First-principles data

| Formula | Symmetry | Case | Method | Computed E_gap [eV] | observed |
|---|---|---|---|---|---|
| bcc niobium | - | ε_[001] = -1%, uniaxial | r2SCAN | 0.0 | unstrained Nb (Im-3m): band gap 0 eV (a metal, no gap) |
| Pd3TeSSe4 | P3m1, #156 | - | r2SCAN+rVV10 | 0.0 | - |
| Pb2NiWO6 (lead nickel tungstate) | C2/m, #12 | - | WC | 0.9 | - |
| Rb2TeCl4Br2 | I4/mmm | -0.8% uniaxial strain along [110] | TASK | 3.1 | - |
| LuCu6N8 | Fm-3m, #225 | with the lattice vectors of LuCu6O8 | PBEsol+DMFT | 0.0 | - |
| W2Ru5 | R-3m | +2.4% biaxial strain in the (0001) plane | vdW-DF3-opt1 | 0.0 | - |
| Sc5Ag4Sn | P4/mmm | - | MS2 | 0.0 | - |
| TiPt3Li2 | Cmmm, #65 | - | HISS+SOC | 0.0 | - |
| As2S3 (arsenic trisulfide) | Pnma, #62 | - | r2SCAN+rVV10 | 1.3 | As2S3 (amorphous): optical gap 2.3 eV (approximate one-photon absorption edge) |
| Sc4C | Cmce | on the lattice of Sc4O | PBEsol | 0.0 | - |
| BaScAuTe3 | Cmcm, #63 | -0.8% isotropic strain within the (001) plane | revPBE0 | 1.6 | - |
| Sc3Ti5C8 | R-3m | on the lattice of Sc3Ti5N8 | PBEsol | 0.0 | - |
| RuCoAg2Al6 | P3m1, #156 | -2.4% isotropic strain within the (10-10) plane | HSE06 | 0.0 | - |
| C7H5N3O6 | P-1, #2 | - | HSE06+D3 | 4.0 | - |
| ordered Cs0.5Rb1.5MnSb2 | Amm2, #38 | - | HSE06 | 0.0 | - |
| PbHfSiO5 | C2/c, #15 | -1.5% isotropic strain within the (100) plane | r2SCAN | 3.9 | - |
| R-Nb2O5 | C2/m | +0.75% biaxial strain in the (100) plane | r2SCAN+rVV10 | 2.7 | unstrained Nb2O5 (orthorhombic T-phase, Pbam): band gap 3.42 eV (powder, UV-vis spectroscopy) |
| Sb3Se4 | R-3m | - | HSE12 | 0.0 | - |
| Fe2ZrGe2 | I4/mmm, #139 | with the lattice vectors of Fe2ZrSi2 | LDA | 0.0 | - |
| La2SnBr2 | R-3m, #166 | ε_biax = +2% in the (0001) plane, all other strains zero | rVV10 | 0.3 | - |
| HfSiTe | P4/nmm | on the lattice of HfSiSe | PBEsol | 0.0 | - |
| C10H2Cl2O2S2 | P21/c, #14 | at 4 GPa | N12-SX | 1.1 | - |
| KZnAs | P63/mmc, #194 | with the lattice vectors of RbZnAs | PBEsol | 0.1 | - |
| Sc6Sn2N | P-3m1, #164 | - | BEEF-vdW | 0.0 | - |